Relaxed structures from a DFT study of interstitial Mn in GaN (P63mc)

They can include metastable forms and reference structures, such as a clean host or a free molecule. Learned potentials proposed many of the starting structures, and made any amorphous part.

A periodic cell (Ga36MnN36, charge +3, net moment 4 μB), relaxed in HSE06 with forces of up to 0.16 eV/Å left:
73
Lattice="9.5516 0 0 4.7758 8.2719 0 0 0 10.3689" pbc="T T T"
Ga 3.178 1.829 0.027
Ga 6.349 1.839 0.011
Ga 4.772 4.563 0.005
Mn 0.031 0.017 1.054
N 9.55 1.821 1.926
N 7.961 4.6 1.942
N 11.163 4.608 1.943
N 6.327 7.372 1.916
N 9.57 7.363 1.942
N 12.869 7.426 1.893
N 3.204 1.847 1.968
N 6.352 1.85 1.958
N 4.78 4.57 1.954
Ga 4.781 0.928 2.619
Ga 3.194 3.674 2.616
Ga 6.371 3.676 2.609
Ga 9.558 3.712 2.598
Ga 7.989 6.422 2.595
Ga 11.133 6.426 2.594
Ga 1.701 0.992 2.722
Ga 7.866 1.017 2.718
Ga 4.806 6.296 2.719
N 6.371 3.675 4.547
N 9.563 3.678 4.528
N 7.963 6.445 4.523
N 11.172 6.45 4.515
N 1.6 0.925 4.606
N 4.78 0.932 4.556
N 7.963 0.933 4.604
N 3.197 3.671 4.554
N 4.788 6.424 4.603
Ga 3.204 1.849 5.235
Ga 6.352 1.855 5.227
Ga 9.559 1.861 5.218
Ga 4.784 4.567 5.224
Ga 7.959 4.596 5.162
Ga 11.163 4.599 5.162
Ga 6.388 7.349 5.214
Ga 9.563 7.367 5.162
Ga 12.742 7.356 5.21
N 7.946 4.584 7.103
N 11.157 4.588 7.103
N 9.555 7.361 7.103
N 3.165 1.821 7.186
N 6.359 1.833 7.169
N 9.549 1.843 7.174
N 4.772 4.574 7.164
N 6.373 7.341 7.17
N 12.734 7.346 7.162
Ga 9.552 3.716 7.701
Ga 4.775 6.409 7.74
Ga 7.996 6.409 7.699
Ga 11.116 6.414 7.702
Ga 1.575 0.904 7.774
Ga 4.769 0.91 7.785
Ga 7.95 0.919 7.751
Ga 3.175 3.666 7.785
Ga 6.37 3.671 7.782
N 4.762 0.917 9.742
N 3.176 3.656 9.742
N 6.375 3.671 9.74
N 9.557 3.789 9.662
N 4.78 6.433 9.74
N 8.058 6.381 9.662
N 11.076 6.392 9.669
N 1.511 0.868 9.838
N 7.984 0.907 9.763
Ga 12.607 7.262 10.147
Ga 9.517 2.049 10.19
Ga 6.519 7.208 10.173
Ga 7.951 4.589 10.366
Ga 11.164 4.594 10.364
Ga 9.562 7.368 10.362

A periodic cell (Ga36MnN36, charge +2, net moment 5 μB), relaxed in HSE06 with forces of up to 0.22 eV/Å left:
73
Lattice="9.5516 0 0 4.7758 8.2719 0 0 0 10.3689" pbc="T T T"
Ga 3.197 1.843 0.002
Ga 6.367 1.844 0.002
Ga 4.783 4.589 0.001
Ga 7.957 4.592 0
Ga 11.159 4.592 -0.001
Ga 9.558 7.364 -0.001
Mn 0.003 0 1.141
N 9.554 1.841 1.949
N 7.961 4.593 1.946
N 11.147 4.593 1.946
N 6.373 7.35 1.948
N 12.736 7.349 1.948
N 9.554 7.352 1.945
N 3.208 1.849 1.953
N 6.348 1.849 1.952
N 4.778 4.567 1.952
Ga 4.778 0.915 2.602
Ga 3.184 3.675 2.602
Ga 6.372 3.675 2.603
Ga 9.554 3.695 2.596
Ga 7.98 6.422 2.596
Ga 11.127 6.421 2.596
Ga 1.708 0.983 2.71
Ga 7.847 0.983 2.71
Ga 4.778 6.299 2.708
N 4.783 0.927 4.545
N 3.196 3.675 4.545
N 6.369 3.675 4.546
N 9.559 3.675 4.535
N 7.964 6.437 4.534
N 11.154 6.437 4.534
N 1.607 0.926 4.601
N 7.958 0.926 4.601
N 4.783 6.425 4.599
Ga 3.212 1.853 5.22
Ga 6.353 1.853 5.22
Ga 9.558 1.855 5.205
Ga 4.782 4.573 5.22
Ga 7.961 4.594 5.167
Ga 11.156 4.594 5.167
Ga 6.387 7.347 5.205
Ga 12.73 7.347 5.205
Ga 9.558 7.362 5.167
N 7.951 4.587 7.11
N 11.156 4.587 7.11
N 9.553 7.362 7.109
N 3.19 1.838 7.159
N 6.365 1.838 7.16
N 9.553 1.842 7.156
N 4.778 4.588 7.16
N 6.375 7.347 7.155
N 12.732 7.347 7.155
Ga 9.553 3.706 7.714
Ga 7.988 6.416 7.714
Ga 11.119 6.416 7.714
Ga 1.6 0.92 7.752
Ga 4.778 0.914 7.782
Ga 7.956 0.92 7.753
Ga 3.184 3.675 7.782
Ga 6.372 3.675 7.782
Ga 4.778 6.425 7.753
N 1.585 0.913 9.738
N 4.783 0.918 9.737
N 7.98 0.912 9.74
N 3.189 3.679 9.737
N 6.377 3.679 9.737
N 9.557 3.762 9.672
N 8.038 6.392 9.672
N 11.078 6.393 9.672
N 4.782 6.451 9.741
Ga 9.558 1.998 10.199
Ga 6.511 7.275 10.201
Ga 12.604 7.274 10.201

A periodic cell (Ga36MnN36, charge +1, net moment 4 μB), relaxed in HSE06 with forces of up to 0.19 eV/Å left:
73
Lattice="9.5516 0 0 4.7758 8.2719 0 0 0 10.3689" pbc="T T T"
Ga 9.517 1.843 0.004
Ga 7.964 4.539 -0.001
Ga 4.777 4.577 0.033
Ga 12.73 7.341 0.035
Ga 3.161 1.978 0.075
Ga 9.684 7.233 0.075
Ga 6.157 7.236 0.299
N 6.342 1.806 1.945
N 3.156 1.826 1.988
N 9.53 1.805 1.96
N 4.758 4.575 1.983
N 7.934 4.569 1.956
N 11.131 4.57 1.952
N 9.542 7.309 1.987
N 12.722 7.323 1.984
N 6.307 7.306 2.146
Ga 1.563 0.921 2.643
Ga 4.76 0.893 2.589
Ga 7.933 0.892 2.597
Ga 6.345 3.643 2.595
Ga 3.165 3.67 2.624
Ga 9.539 3.654 2.577
Ga 7.958 6.385 2.636
Ga 11.142 6.395 2.623
Ga 4.707 6.379 2.708
N 4.77 0.9 4.534
N 7.941 0.893 4.545
N 6.35 3.649 4.543
N 9.557 3.662 4.521
N 1.585 0.915 4.585
N 3.184 3.677 4.563
N 4.772 6.415 4.63
N 7.966 6.404 4.58
N 11.16 6.408 4.561
Ga 9.515 1.835 5.147
Ga 7.953 4.54 5.143
Ga 3.195 1.838 5.163
Ga 6.358 1.816 5.173
Ga 4.777 4.574 5.223
Ga 11.137 4.575 5.198
Ga 6.38 7.342 5.207
Ga 9.572 7.337 5.16
Ga 12.731 7.341 5.223
N 6.355 1.812 7.135
N 9.472 1.849 7.087
N 3.2 1.855 7.108
N 7.948 4.487 7.082
N 9.594 7.331 7.101
N 4.788 4.598 7.171
N 11.135 4.571 7.153
N 12.76 7.334 7.172
N 6.427 7.365 7.191
Ga 1.52 1.05 7.63
Ga 8.061 6.272 7.624
Ga 4.787 0.905 7.724
Ga 7.935 0.895 7.787
Ga 6.351 3.64 7.787
Ga 3.193 3.68 7.782
Ga 9.547 3.652 7.792
Ga 4.817 6.44 7.806
Ga 11.168 6.411 7.781
Mn 7.629 8.05 9.268
N 1.573 1.189 9.609
N 8.222 6.248 9.595
N 4.711 0.862 9.737
N 7.937 0.897 9.742
N 6.352 3.645 9.74
N 3.206 3.724 9.734
N 9.547 3.652 9.736
N 11.216 6.399 9.733
N 4.745 6.403 9.774
Ga 6.335 1.805 10.366
Ga 11.136 4.572 10.366

A periodic cell (Ga36MnN36, net moment 3 μB), relaxed in HSE06:
73
Lattice="9.5516 0 0 4.7758 8.2719 0 0 0 10.3689" pbc="T T T"
Ga 6.375 1.822 0.002
Ga 4.775 4.592 -0.001
Mn 9.268 0.173 1.641
N 9.847 1.974 1.798
N 12.746 7.047 1.819
N 3.237 1.836 1.947
N 4.796 4.543 1.95
N 7.964 4.569 1.944
N 11.145 4.588 1.943
N 6.39 7.33 1.929
N 9.555 7.34 1.945
N 6.284 1.865 1.967
Ga 4.755 0.9 2.601
Ga 3.183 3.669 2.571
Ga 6.363 3.677 2.6
Ga 9.576 3.672 2.564
Ga 7.972 6.408 2.571
Ga 11.14 6.399 2.568
Ga 1.717 0.958 2.671
Ga 4.79 6.303 2.673
Ga 7.715 1.019 2.849
N 3.181 3.669 4.531
N 9.543 3.661 4.527
N 7.96 6.421 4.525
N 11.14 6.431 4.53
N 1.605 0.92 4.588
N 4.758 0.913 4.553
N 6.354 3.676 4.553
N 4.77 6.408 4.59
N 7.872 0.951 4.729
Ga 3.188 1.847 5.208
Ga 9.545 1.836 5.189
Ga 4.762 4.573 5.208
Ga 7.953 4.586 5.17
Ga 11.139 4.585 5.157
Ga 6.375 7.338 5.173
Ga 9.545 7.346 5.172
Ga 12.721 7.337 5.2
Ga 6.285 1.873 5.271
N 3.185 1.838 7.142
N 9.547 1.831 7.134
N 4.762 4.57 7.143
N 7.94 4.583 7.118
N 11.14 4.581 7.104
N 6.369 7.333 7.112
N 9.536 7.347 7.12
N 12.723 7.331 7.142
N 6.32 1.848 7.185
Ga 1.597 0.9 7.733
Ga 7.934 0.917 7.736
Ga 9.542 3.682 7.734
Ga 4.779 6.413 7.739
Ga 11.118 6.412 7.74
Ga 4.754 0.903 7.801
Ga 3.169 3.668 7.785
Ga 6.355 3.677 7.802
Ga 7.956 6.418 7.759
N 1.628 0.897 9.663
N 4.775 0.908 9.744
N 7.938 0.925 9.671
N 3.18 3.67 9.735
N 6.367 3.667 9.746
N 9.55 3.709 9.67
N 4.801 6.403 9.672
N 7.969 6.416 9.709
N 11.109 6.409 9.677
Ga 9.592 1.88 10.228
Ga 12.711 7.293 10.236
Ga 6.386 7.335 10.317
Ga 3.179 1.827 10.365
Ga 7.959 4.585 10.357
Ga 11.14 4.589 10.365
Ga 9.548 7.343 10.358

A periodic cell (Ga36MnN36, charge -1), relaxed in HSE06 with forces of up to 0.19 eV/Å left:
73
Lattice="9.5516 0 0 4.7758 8.2719 0 0 0 10.3689" pbc="T T T"
Ga 3.166 1.815 0.023
Ga 6.404 1.813 0.026
Ga 4.783 4.57 0.021
Ga 7.965 4.616 0.009
Ga 11.15 4.613 0.002
Ga 9.556 7.344 0.013
Mn 9.552 0.396 1.644
N 9.444 2.121 1.683
N 6.39 7.234 1.947
N 3.221 1.821 1.988
N 6.332 1.822 1.989
N 4.775 4.561 1.974
N 7.946 4.615 1.963
N 11.15 4.593 1.958
N 12.719 7.241 1.954
N 9.555 7.337 1.972
Ga 4.778 0.898 2.613
Ga 3.179 3.663 2.594
Ga 6.376 3.669 2.593
Ga 9.543 3.725 2.585
Ga 7.962 6.421 2.599
Ga 11.144 6.41 2.594
Ga 4.783 6.383 2.661
Ga 1.747 0.89 2.787
Ga 7.802 0.894 2.787
N 3.193 3.665 4.55
N 9.558 3.666 4.548
N 4.784 0.902 4.567
N 6.373 3.664 4.551
N 4.784 6.406 4.597
N 7.978 6.419 4.558
N 11.141 6.418 4.554
N 1.668 0.908 4.701
N 7.903 0.911 4.697
Ga 9.561 1.818 5.164
Ga 3.24 1.853 5.25
Ga 4.783 4.568 5.201
Ga 7.962 4.583 5.187
Ga 11.154 4.582 5.185
Ga 6.387 7.316 5.214
Ga 9.559 7.339 5.213
Ga 12.731 7.316 5.208
Ga 6.328 1.854 5.251
N 9.553 1.841 7.122
N 4.778 4.553 7.136
N 7.94 4.594 7.129
N 11.166 4.593 7.127
N 6.37 7.322 7.142
N 12.735 7.319 7.138
N 3.22 1.844 7.17
N 6.337 1.843 7.172
N 9.553 7.347 7.162
Ga 1.612 0.906 7.719
Ga 7.945 0.902 7.719
Ga 9.553 3.699 7.723
Ga 4.778 0.906 7.837
Ga 3.187 3.668 7.814
Ga 6.369 3.667 7.817
Ga 4.777 6.392 7.752
Ga 7.958 6.425 7.808
Ga 11.147 6.424 7.805
N 1.634 0.938 9.634
N 7.93 0.926 9.632
N 9.557 3.767 9.64
N 4.782 6.335 9.655
N 7.941 6.457 9.743
N 11.169 6.453 9.742
N 4.784 0.918 9.778
N 3.184 3.659 9.762
N 6.383 3.657 9.764
Ga 9.554 1.903 10.151
Ga 6.277 7.38 10.367
Ga 12.832 7.367 10.361

A periodic cell (Ga36MnN36, charge -1, net moment 2 μB), relaxed in HSE06 with forces of up to 0.23 eV/Å left:
73
Lattice="9.5516 0 0 4.7758 8.2719 0 0 0 10.3689" pbc="T T T"
Ga 3.18 1.83 0.025
Ga 6.378 1.828 0.023
Ga 4.779 4.593 0.019
Ga 7.964 4.596 0.018
Ga 11.145 4.589 0.002
Ga 9.556 7.348 0.008
Mn 0.217 0.264 1.637
N 9.133 2.036 1.731
N 6.358 7.161 1.889
N 12.718 7.336 1.937
N 6.286 1.845 1.97
N 3.262 1.859 1.984
N 4.754 4.562 1.968
N 7.941 4.623 1.962
N 11.135 4.569 1.956
N 9.55 7.342 1.96
Ga 4.785 0.896 2.626
Ga 3.183 3.674 2.614
Ga 6.364 3.679 2.589
Ga 9.517 3.674 2.567
Ga 7.963 6.42 2.6
Ga 11.132 6.41 2.587
Ga 7.807 0.976 2.707
Ga 4.758 6.334 2.678
Ga 1.843 0.963 2.862
N 6.374 3.672 4.548
N 9.566 3.651 4.529
N 11.15 6.422 4.539
N 4.797 0.91 4.576
N 7.945 0.923 4.617
N 3.201 3.673 4.566
N 4.786 6.415 4.6
N 7.972 6.427 4.555
N 1.688 0.923 4.749
Ga 9.571 1.827 5.195
Ga 6.36 1.853 5.229
Ga 4.791 4.578 5.219
Ga 7.972 4.58 5.173
Ga 11.152 4.583 5.177
Ga 6.391 7.321 5.233
Ga 9.565 7.344 5.196
Ga 12.734 7.337 5.192
Ga 3.267 1.867 5.283
N 9.553 1.834 7.147
N 7.956 4.587 7.121
N 11.159 4.587 7.126
N 12.732 7.332 7.131
N 9.56 7.351 7.145
N 3.222 1.85 7.199
N 6.357 1.843 7.161
N 4.784 4.579 7.16
N 6.374 7.334 7.17
Ga 7.946 0.901 7.737
Ga 9.555 3.689 7.739
Ga 1.612 0.919 7.754
Ga 4.791 0.908 7.822
Ga 3.191 3.681 7.815
Ga 6.377 3.673 7.805
Ga 4.77 6.418 7.771
Ga 7.977 6.415 7.769
Ga 11.142 6.417 7.772
N 1.612 0.937 9.692
N 7.916 0.892 9.661
N 9.553 3.732 9.67
N 4.763 6.414 9.708
N 7.985 6.422 9.709
N 11.134 6.419 9.721
N 4.779 0.913 9.762
N 3.188 3.673 9.76
N 6.374 3.672 9.755
Ga 9.497 1.898 10.203
Ga 6.392 7.321 10.282
Ga 12.716 7.337 10.328

A periodic cell (Ga36MnN36, charge +5), relaxed in HSE06 with forces of up to 0.41 eV/Å left:
73
Lattice="9.5516 0 0 4.7758 8.2719 0 0 0 10.3689" pbc="T T T"
Ga 3.188 1.832 0.042
Ga 6.373 1.832 0.041
Ga 4.781 4.528 0.001
Mn 9.555 0.503 1.036
N 9.555 1.765 1.938
N 4.778 4.602 1.948
N 7.945 4.621 1.939
N 11.16 4.616 1.937
N 9.552 7.387 1.94
N 6.184 7.508 1.856
N 12.917 7.501 1.854
N 3.203 1.868 1.978
N 6.35 1.869 1.978
Ga 4.777 0.945 2.628
Ga 3.206 3.701 2.621
Ga 6.349 3.702 2.621
Ga 8.002 6.442 2.585
Ga 11.096 6.437 2.589
Ga 9.55 3.873 2.653
Ga 4.778 6.37 2.66
Ga 1.857 0.88 2.796
Ga 7.693 0.876 2.797
N 3.196 3.678 4.549
N 6.363 3.679 4.55
N 7.944 6.473 4.5
N 11.165 6.471 4.502
N 1.592 0.933 4.644
N 4.78 0.942 4.563
N 7.964 0.932 4.644
N 9.553 3.693 4.553
N 4.78 6.426 4.568
Ga 3.223 1.876 5.24
Ga 6.335 1.877 5.241
Ga 9.554 1.879 5.216
Ga 4.779 4.582 5.211
Ga 7.92 4.625 5.152
Ga 11.189 4.623 5.152
Ga 6.357 7.326 5.212
Ga 12.752 7.325 5.212
Ga 9.555 7.381 5.176
N 7.916 4.624 7.083
N 11.183 4.621 7.082
N 9.552 7.355 7.119
N 3.185 1.827 7.188
N 6.364 1.829 7.19
N 4.775 4.558 7.15
N 6.361 7.32 7.16
N 12.744 7.32 7.159
N 9.55 1.868 7.285
Ga 9.549 3.867 7.633
Ga 1.641 0.858 7.664
Ga 7.91 0.859 7.662
Ga 7.981 6.431 7.743
Ga 11.123 6.43 7.742
Ga 4.776 0.903 7.808
Ga 3.182 3.674 7.79
Ga 6.368 3.675 7.791
Ga 4.777 6.375 7.757
Ga 9.555 2.013 9.469
N 9.554 3.825 9.617
N 3.165 3.639 9.742
N 6.396 3.641 9.744
N 4.783 6.373 9.721
N 8.007 6.41 9.703
N 11.11 6.41 9.702
N 4.781 0.918 9.76
N 1.463 0.871 9.926
N 8.098 0.869 9.927
Ga 6.427 7.2 10.238
Ga 12.688 7.199 10.237
Ga 11.157 4.584 10.347
Ga 7.954 4.585 10.351
Ga 9.558 7.361 10.354

A periodic cell (Ga36MnN36, charge +5, net moment 2 μB), relaxed in HSE06 with forces of up to 0.37 eV/Å left:
73
Lattice="9.5516 0 0 4.7758 8.2719 0 0 0 10.3689" pbc="T T T"
Ga 4.78 4.553 0.013
Ga 3.188 1.844 0.058
Ga 6.374 1.843 0.058
Mn 9.545 0.295 0.94
N 7.946 4.615 1.942
N 11.151 4.612 1.941
N 9.548 7.383 1.939
N 6.243 7.476 1.878
N 12.866 7.481 1.869
N 3.196 1.861 1.992
N 6.36 1.861 1.992
N 4.775 4.602 1.953
N 9.542 1.739 2.107
Ga 4.775 0.942 2.618
Ga 3.195 3.694 2.605
Ga 6.351 3.692 2.606
Ga 9.548 3.7 2.556
Ga 11.096 6.435 2.581
Ga 7.974 6.451 2.569
Ga 4.772 6.372 2.652
Ga 1.707 0.995 2.774
Ga 7.847 0.988 2.777
N 3.201 3.684 4.546
N 6.358 3.68 4.549
N 9.555 3.673 4.524
N 7.947 6.466 4.499
N 11.161 6.464 4.503
N 4.784 0.942 4.561
N 4.78 6.441 4.567
N 1.607 0.937 4.671
N 7.958 0.934 4.674
Ga 7.952 4.622 5.135
Ga 11.174 4.622 5.137
Ga 3.232 1.873 5.236
Ga 6.349 1.869 5.244
Ga 9.559 1.874 5.229
Ga 4.787 4.604 5.218
Ga 6.376 7.342 5.208
Ga 12.742 7.341 5.21
Ga 9.564 7.381 5.168
N 7.922 4.62 7.067
N 11.18 4.617 7.07
N 9.552 7.365 7.108
N 3.196 1.841 7.182
N 6.361 1.839 7.189
N 4.777 4.583 7.157
N 6.366 7.328 7.159
N 12.737 7.325 7.161
N 9.552 1.866 7.311
Ga 9.548 3.848 7.646
Ga 1.648 0.87 7.677
Ga 7.905 0.865 7.689
Ga 7.982 6.426 7.73
Ga 11.114 6.423 7.729
Ga 4.771 0.911 7.818
Ga 3.178 3.679 7.796
Ga 6.364 3.678 7.799
Ga 4.773 6.404 7.771
Ga 9.562 2.013 9.514
N 9.552 3.827 9.618
N 3.172 3.659 9.741
N 6.387 3.659 9.743
N 4.781 6.429 9.749
N 8.028 6.396 9.68
N 11.081 6.397 9.682
N 4.781 0.924 9.762
N 1.508 0.878 9.879
N 8.059 0.871 9.877
Ga 6.484 7.209 10.23
Ga 12.627 7.199 10.234
Ga 7.957 4.585 10.368
Ga 11.153 4.584 10.365
Ga 9.556 7.367 10.363

A periodic cell (Ga36MnN36, charge -1, net moment 4 μB), relaxed in HSE06 with forces of up to 0.19 eV/Å left:
73
Lattice="9.5516 0 0 4.7758 8.2719 0 0 0 10.3689" pbc="T T T"
Ga 3.181 1.833 0.001
Mn 0.27 0.155 1.635
N 9.259 1.985 1.8
N 6.349 7.027 1.811
N 6.308 1.843 1.945
N 4.752 4.537 1.945
N 7.961 4.594 1.941
N 11.137 4.586 1.939
N 9.543 7.348 1.94
N 12.712 7.336 1.922
N 3.265 1.88 1.962
Ga 4.788 0.905 2.6
Ga 3.18 3.688 2.599
Ga 6.37 3.675 2.57
Ga 9.53 3.682 2.565
Ga 7.956 6.409 2.567
Ga 11.13 6.423 2.57
Ga 7.829 0.968 2.671
Ga 4.755 6.29 2.672
Ga 1.816 1.052 2.835
N 6.374 3.677 4.529
N 9.561 3.674 4.525
N 7.965 6.439 4.527
N 11.146 6.433 4.522
N 4.793 0.922 4.552
N 7.948 0.931 4.587
N 3.198 3.685 4.551
N 4.783 6.413 4.587
N 1.673 0.962 4.719
Ga 9.559 1.849 5.189
Ga 6.364 1.855 5.207
Ga 4.792 4.579 5.207
Ga 7.965 4.596 5.159
Ga 11.151 4.597 5.168
Ga 6.383 7.348 5.191
Ga 12.733 7.348 5.168
Ga 9.559 7.354 5.17
Ga 3.263 1.881 5.266
N 6.361 1.846 7.143
N 9.551 1.842 7.134
N 4.783 4.58 7.141
N 7.957 4.591 7.106
N 11.156 4.593 7.115
N 6.373 7.345 7.135
N 12.729 7.346 7.109
N 9.559 7.359 7.117
N 3.221 1.856 7.182
Ga 1.611 0.926 7.736
Ga 7.951 0.911 7.734
Ga 9.554 3.692 7.735
Ga 4.768 6.423 7.735
Ga 7.977 6.423 7.737
Ga 4.79 0.913 7.798
Ga 3.189 3.687 7.798
Ga 6.376 3.678 7.784
Ga 11.14 6.428 7.751
N 1.618 0.932 9.672
N 4.779 0.915 9.741
N 7.927 0.907 9.664
N 3.184 3.676 9.741
N 6.373 3.677 9.733
N 9.555 3.715 9.67
N 4.752 6.409 9.666
N 7.996 6.415 9.673
N 11.133 6.426 9.699
Ga 9.518 1.886 10.23
Ga 6.394 7.298 10.235
Ga 12.716 7.339 10.306
Ga 6.374 1.835 10.365
Ga 4.777 4.598 10.365
Ga 7.966 4.596 10.365
Ga 11.144 4.596 10.353
Ga 9.555 7.349 10.354

A periodic cell (Ga36MnN36, charge +5, net moment 2 μB), relaxed in HSE06 with forces of up to 0.20 eV/Å left:
73
Lattice="9.5516 0 0 4.7758 8.2719 0 0 0 10.3689" pbc="T T T"
Ga 3.212 1.853 0.025
Ga 6.357 1.851 0.026
Ga 4.783 4.581 0.029
Mn 4.773 8.257 0.996
N 9.557 1.685 1.877
N 7.951 4.585 1.94
N 11.157 4.582 1.938
N 6.247 7.427 1.879
N 9.551 7.365 1.937
N 12.857 7.42 1.875
N 3.204 1.846 1.963
N 6.352 1.847 1.965
N 4.779 4.571 1.966
Ga 4.777 0.932 2.618
Ga 3.198 3.665 2.619
Ga 6.359 3.666 2.619
Ga 9.553 3.716 2.594
Ga 8.002 6.405 2.595
Ga 11.097 6.403 2.599
Ga 1.716 0.986 2.721
Ga 7.84 0.987 2.725
Ga 4.778 6.288 2.729
N 9.558 3.656 4.514
N 7.947 6.447 4.515
N 11.166 6.445 4.517
N 1.607 0.926 4.603
N 4.784 0.935 4.556
N 7.962 0.924 4.606
N 3.203 3.674 4.557
N 6.362 3.672 4.56
N 4.783 6.432 4.608
Ga 9.562 1.846 5.218
Ga 3.214 1.855 5.233
Ga 6.362 1.852 5.235
Ga 4.785 4.584 5.236
Ga 7.96 4.596 5.154
Ga 11.166 4.595 5.155
Ga 6.381 7.357 5.219
Ga 9.563 7.373 5.155
Ga 12.738 7.354 5.22
N 7.955 4.589 7.089
N 11.155 4.588 7.091
N 9.553 7.361 7.091
N 3.189 1.838 7.177
N 6.375 1.837 7.18
N 9.555 1.843 7.171
N 4.781 4.603 7.182
N 6.378 7.348 7.174
N 12.729 7.346 7.176
Ga 9.55 3.707 7.708
Ga 7.992 6.41 7.706
Ga 11.102 6.407 7.704
Ga 1.593 0.916 7.759
Ga 4.772 0.906 7.793
Ga 7.961 0.913 7.762
Ga 3.175 3.672 7.795
Ga 6.368 3.671 7.799
Ga 4.774 6.436 7.763
N 4.784 0.917 9.741
N 3.188 3.682 9.742
N 6.376 3.681 9.744
N 9.555 3.783 9.663
N 8.058 6.377 9.662
N 11.054 6.378 9.66
N 1.552 0.893 9.799
N 8.02 0.888 9.809
N 4.781 6.508 9.82
Ga 12.554 7.253 10.146
Ga 9.563 2.043 10.158
Ga 6.56 7.259 10.153
Ga 7.954 4.589 10.364
Ga 11.162 4.589 10.36
Ga 9.557 7.369 10.358

A periodic cell (Ga36MnN36, charge +4, net moment 3 μB), relaxed in DD-RSH-CAM with forces of up to 0.19 eV/Å left:
73
Lattice="9.5516 0 0 4.7758 8.2719 0 0 0 10.3689" pbc="T T T"
Ga 3.206 1.85 0.022
Ga 6.36 1.85 0.023
Ga 4.784 4.583 0.026
Mn 4.778 8.261 0.994
N 9.56 1.693 1.881
N 7.955 4.587 1.94
N 11.155 4.582 1.938
N 6.253 7.426 1.885
N 9.552 7.364 1.937
N 12.85 7.416 1.879
N 3.202 1.845 1.966
N 6.355 1.846 1.966
N 4.78 4.574 1.969
Ga 4.778 0.934 2.623
Ga 3.2 3.666 2.625
Ga 6.36 3.668 2.625
Ga 9.551 3.723 2.602
Ga 8.007 6.401 2.602
Ga 11.092 6.398 2.607
Ga 1.714 0.988 2.735
Ga 7.843 0.987 2.734
Ga 4.778 6.29 2.74
N 9.557 3.661 4.514
N 7.95 6.443 4.515
N 11.162 6.442 4.517
N 1.606 0.925 4.614
N 4.783 0.932 4.556
N 7.958 0.924 4.613
N 3.2 3.674 4.558
N 6.365 3.674 4.559
N 4.781 6.426 4.617
Ga 9.557 1.848 5.219
Ga 3.212 1.853 5.237
Ga 6.352 1.853 5.237
Ga 4.782 4.571 5.24
Ga 7.951 4.588 5.162
Ga 11.164 4.587 5.163
Ga 6.381 7.351 5.221
Ga 9.556 7.373 5.162
Ga 12.733 7.351 5.221
N 7.949 4.585 7.099
N 11.158 4.584 7.1
N 9.553 7.366 7.098
N 3.186 1.836 7.183
N 6.371 1.836 7.184
N 9.553 1.844 7.176
N 4.778 4.597 7.189
N 6.378 7.346 7.179
N 12.729 7.346 7.179
Ga 1.597 0.921 7.744
Ga 7.96 0.92 7.746
Ga 9.553 3.719 7.692
Ga 4.778 6.433 7.746
Ga 8.003 6.407 7.69
Ga 11.105 6.408 7.69
Ga 4.778 0.914 7.786
Ga 3.183 3.677 7.787
Ga 6.374 3.676 7.787
N 4.784 0.922 9.745
N 3.193 3.681 9.746
N 6.375 3.68 9.747
N 9.557 3.792 9.66
N 8.068 6.374 9.658
N 11.049 6.376 9.657
N 1.551 0.892 9.797
N 8.019 0.89 9.803
N 4.782 6.506 9.814
Ga 9.56 2.045 10.138
Ga 6.561 7.256 10.128
Ga 12.555 7.253 10.13
Ga 7.952 4.587 10.359
Ga 11.165 4.587 10.355
Ga 9.558 7.373 10.353

A periodic cell (Ga36MnN36, charge +3, net moment 4 μB), relaxed in DD-RSH-CAM with forces of up to 0.12 eV/Å left:
73
Lattice="9.5516 0 0 4.7758 8.2719 0 0 0 10.3689" pbc="T T T"
Ga 3.18 1.831 0.03
Ga 6.351 1.84 0.013
Ga 4.773 4.565 0.008
Ga 7.953 4.59 -0.001
Mn 0.024 0.011 1.019
N 9.55 1.82 1.924
N 7.96 4.599 1.945
N 11.163 4.605 1.945
N 6.325 7.372 1.914
N 9.568 7.364 1.944
N 12.869 7.426 1.889
N 3.202 1.846 1.972
N 6.353 1.849 1.961
N 4.78 4.571 1.958
Ga 4.781 0.93 2.618
Ga 3.196 3.673 2.616
Ga 6.369 3.675 2.609
Ga 9.557 3.707 2.598
Ga 7.985 6.423 2.595
Ga 11.126 6.422 2.597
Ga 1.698 0.991 2.722
Ga 7.869 1.017 2.718
Ga 4.806 6.298 2.72
N 6.37 3.674 4.55
N 9.563 3.676 4.532
N 7.961 6.446 4.527
N 11.172 6.45 4.519
N 1.601 0.925 4.609
N 4.78 0.934 4.558
N 7.963 0.932 4.607
N 3.199 3.67 4.556
N 4.788 6.425 4.607
Ga 3.203 1.848 5.234
Ga 6.353 1.853 5.227
Ga 9.559 1.859 5.218
Ga 4.783 4.568 5.224
Ga 7.958 4.595 5.158
Ga 11.164 4.596 5.159
Ga 6.386 7.35 5.216
Ga 9.562 7.37 5.158
Ga 12.743 7.356 5.212
N 7.947 4.585 7.1
N 11.156 4.587 7.101
N 9.554 7.36 7.1
N 3.168 1.823 7.187
N 6.359 1.833 7.172
N 9.549 1.844 7.177
N 4.772 4.574 7.167
N 6.373 7.34 7.175
N 12.732 7.345 7.168
Ga 9.552 3.717 7.698
Ga 4.776 6.409 7.742
Ga 7.997 6.409 7.697
Ga 11.113 6.412 7.699
Ga 1.576 0.906 7.769
Ga 4.77 0.909 7.784
Ga 7.951 0.92 7.752
Ga 3.175 3.667 7.784
Ga 6.372 3.672 7.782
N 4.765 0.915 9.744
N 3.175 3.659 9.743
N 6.378 3.673 9.741
N 9.557 3.794 9.66
N 4.781 6.439 9.747
N 8.061 6.379 9.66
N 11.072 6.39 9.665
N 1.511 0.869 9.839
N 7.991 0.904 9.77
Ga 12.599 7.258 10.14
Ga 9.52 2.055 10.185
Ga 6.527 7.208 10.167
Ga 11.162 4.595 10.365
Ga 9.561 7.365 10.363
